Calculated properties

CdBeSSe in P3m1 by DFT-PBEsol → Debye temperature ΘD from the average sound velocity 284.7 K
PbAl2TiO6 in P4/mmm by DFT-PBE (remark: doubtful) → average electron effective mass 1.19 m₀
Ge5Si3 in No. 156, ε_biax = -1.2% in the (0001) plane by DFT-PBEsol → cell volume per atom 21.4 Å³ per atom
PdCoMn2 in No. 123, uniaxial strain ∥ [001]: +1% by DFT-PBEsol → cell volume per atom 12.9 Å³ per atom
AlIn2N2Sb in No. 156 by DFT-PBEsol → mass density 6.250 g/cm³, average nearest-neighbor distance 2.142 Å, lattice parameter a 3.259 Å, unit cell dimension c 11.74 Å, average distance from the N site to its 4 nearest neighbors 2.030 Å
hexagonal GST124 in No. 166 by DFT (LDA) → cell volume per atom 29.8 Å³ per atom
TaGaGe2 in No. 186 by DFT-PBE (remark: doubtful) → DOS near EF (about ±0.2 eV) 0.292 states/eV per atom
WSSe, sheet, +2% biaxial strain in its plane by SevenNet-0 (machine-learned potential) → E_strain 10.78 meV per atom, average in-plane stress (tensile positive) 2.706 N/m
ScPbO3 in No. 221 by DFT-PBEsol → mass density 7.268 g/cm³, average nearest-neighbor distance 2.216 Å, lattice parameter a 4.093 Å, average distance from the Sc site to its 6 nearest neighbors 2.047 Å
Al2FeMn in No. 123 by PET-OMat-S (machine-learned potential) → lowest zone-center optical phonon frequency (negative if imaginary) 68.62 cm⁻¹
Mg2SSe in No. 166 by DFT-PBE → cell volume per atom 19.3 Å³ per atom
FePtNi in P3m1 by DFT-PBEsol → lattice parameter a 2.640 Å, unit cell dimension c 6.247 Å, mass density 13.63 g/cm³, average nearest-neighbor distance 2.510 Å, shortest Ni–neighbor distance in the first coordination shell 2.446 Å, longest Ni–neighbour distance in the first coordination sphere 2.660 Å
In2PSb in No. 160 by DFT-PBEsol → bulk elastic modulus 51 GPa
Mo2TaCN2 in No. 8 by DFT-PBEsol → DOS near EF (about ±0.2 eV) 0.293 states/eV per atom
cubic cobalt(II) oxide in No. 225 by PET-OMat-S (machine-learned potential) (remark: not the ground state) → cell volume per atom 9.9 Å³ per atom; vs observed: volume 9.65 Å³/atom (diffraction)
Ti2ZrHf2S10, freestanding sheet, in-plane uniaxial ε = +1%, ⊥ shortest lattice translation by revPBE (remark: doubtful) → average electron effective mass 0.53 m₀
Zr2SrBaO6 in No. 225 by DFT-PBEsol (remark: without LO-TO splitting) → top zone-centre optical mode 820 cm⁻¹
cadmium fluoride (CdF2), freestanding sheet, uniaxial ε = +0.8% along the shortest lattice translation by PET-OMat-S (machine-learned potential) (remark: without LO-TO splitting) → top zone-centre optical mode 293 cm⁻¹
MoZrHf2N4 in No. 99, at 6 GPa by DFT-PBE → cell volume per atom 11.2 Å³ per atom
ZrHfN2 in No. 187, P-6m2 site ordering, fraction of unlike pairs = 50% by PET-OMAD-S (machine-learned potential) → relative energy vs. the P-6m2 ordering with 25% heteroatomic pairs -2.898 meV per atom
Mg2Zn2TeSe3 in Fmm2, +1.5% biaxial strain in the (001) plane by DFT-PBE → cell volume per atom 27.1 Å³ per atom
LiMgSn in P63/mmc by DFT-PBEsol → cell volume per atom 21.5 Å³ per atom
Ge2HfTiO6 in No. 38 by DFT-PBEsol → lowest zone-center optical phonon frequency (negative if imaginary) -197.3 cm⁻¹, ε∞ (isotropic average) 6.033, isotropically averaged refractive index n(λ → ∞) 2.456
21R-silicon carbide in No. 160, uniaxial strain ∥ [1-100]: +3% by DFT-PBEsol → average electron effective mass 0.41 m₀; vs observed: unstrained SiC (phase not stated): electron mass 0.6 m_e (mean value)
NbTa in No. 65 by PET-OMat-S (machine-learned potential) → cell volume per atom 18.3 Å³ per atom
TaP in Fm-3m by MS2 → cell volume per atom 15.9 Å³ per atom
Hg4MgS5 in No. 82, uniaxial strain ∥ [110]: -3% by DFT-PBEsol → cell volume per atom 24.7 Å³ per atom
Mn2Sc2Ca4O11 in No. 123 by DFT-PBE (remark: not the ground state) → largest atomic spin magnetic moment 2.267 μ_B
InAl2P2As in P3m1 by PET-MAD-S 1.6 (machine-learned potential) (remark: without LO-TO splitting) → top zone-centre optical mode 431 cm⁻¹
cubic K2SnBr6 in Fm-3m, on the lattice of K2SeBr6 by GLLB-SC → average electron effective mass 0.34 m₀
LaF3 in P-3m1, at 12 GPa by DFT (LDA) → cell volume per atom 14.9 Å³ per atom; vs observed: LaF3 (P-3c1) at ambient pressure: volume 13.80 Å³/atom (diffraction)
HfZrPb2Se6 in No. 8 by DFT-PBEsol (remark: doubtful) → lattice parameter a 12.79 Å